At the GGA-PBE level, LaH3 (space group Fm-3m) (-1% uniaxial strain along [110]) shows a mass per unit volume of 5.463 g/cm³, a mean nearest-neighbor separation of 2.409 angstrom, a smallest first-neighbour distance of lanthanum of 2.410 angstrom, a distance from lanthanum to the furthest atom in its first coordination sphere of 2.412 angstrom and an avg. transverse strain εT of 0.427 %. In experiments on unstrained LaH3 (face-centred cubic, Fm-3m), the density is 5.36 g/cm³.
At the r2SCAN meta-GGA level, RbOH (space group Cmcm, orthorhombic) shows a unit cell dimension a of 4.160 angstrom, a cell length b of 11.72 angstrom, a c lattice constant of 4.154 angstrom, a mass per unit volume of 3.361 g/cm³, a mean nearest-neighbor separation of 1.554 angstrom and a smallest first-neighbour distance of rubidium of 2.737 angstrom. In experiments on it, the density is 3.203 g/cm³ (B33).
According to revTPSS, delta-TiN has an atomic volume of 9.5 Å³/atom. In experiments on it, the volume is 9.49 Å³/atom (diffraction).
According to r2SCAN meta-GGA, tantalum niobium carbide (TaNbC2) (space group P-6m2, hexagonal) (at p = 10 GPa) has an atomic volume of 12.8 Å³/atom.
At the rSCAN level, GeSi3O8 (space group P2/m, monoclinic) shows a calculated Eg of 4.63 eV.
According to GGA-PBE, cubic MoC (space group Fm-3m, cubic) has an atomic volume of 10.4 Å³/atom.
At the DFT-LDA level, a sheet of PtS2 (+4.8% biaxial strain in its plane) shows a calculated direct band gap of 1.465 eV.
According to GGA-PBE, rubidium hafnium oxide (Rb2Hf2O5) (space group P4/mmm, tetragonal) has a calculated Eg of 1.98 eV.
At the GGA-PBE level, Ga3B2P3Sb2 (space group R3m, rhombohedral) (at p = 4 GPa) shows a unit cell dimension a of 3.741 angstrom, a c lattice constant of 47.16 angstrom, a mass per unit volume of 4.944 g/cm³ and a mean nearest-neighbor separation of 2.236 angstrom.
According to GGA-PBEsol, Mg2SSe (space group P-4m2) has an enthalpy of formation of -1.31 eV atom⁻¹.
At the GGA-PBEsol level, Hf3TiO8 (space group Amm2) (on the lattice of Hf3ZrO8) shows a calculated Eg of 2.60 eV.
At the rev-vdW-DF2 level, Chevrel phase CaMo6S8 (remark: doubtful) shows a DOS near EF (about ±0.4 eV) of 0.453 states/eV per atom.
At the PET-MAD-S 1.6 (machine-learned potential) level, HgPbSSe (space group Pmm2, orthorhombic) shows an atomic volume of 27.5 Å³/atom.
According to MACE-MPA-0 (machine-learned potential), calcium zinc oxide (Ca3ZnO4) (space group R-3m, rhombohedral) has a lowest optical phonon frequency at Γ (imaginary shown as negative) of 76.12 1/cm.
According to SevenNet-l3i5 (machine-learned potential), calcite (CaCO3) has an atomic volume of 12.7 Å³/atom. As measured, it has a volume of 12.14 Å³/atom (diffraction).
According to SevenNet-0 (machine-learned potential), Mg3SeTe2 (space group I-4m2, tetragonal) has an isotropic shear modulus μ (Hill approximation) of 13.99 GPa, an isotropic Young's modulus in the Voigt–Reuss–Hill (VRH) scheme of 37.43 GPa, a second-order elastic constant C11 of 61.79 GPa, a second-order elastic constant C12 of 21.28 GPa, a second-order elastic constant C13 of 32.00 GPa and a second-order elastic constant C33 of 51.53 GPa.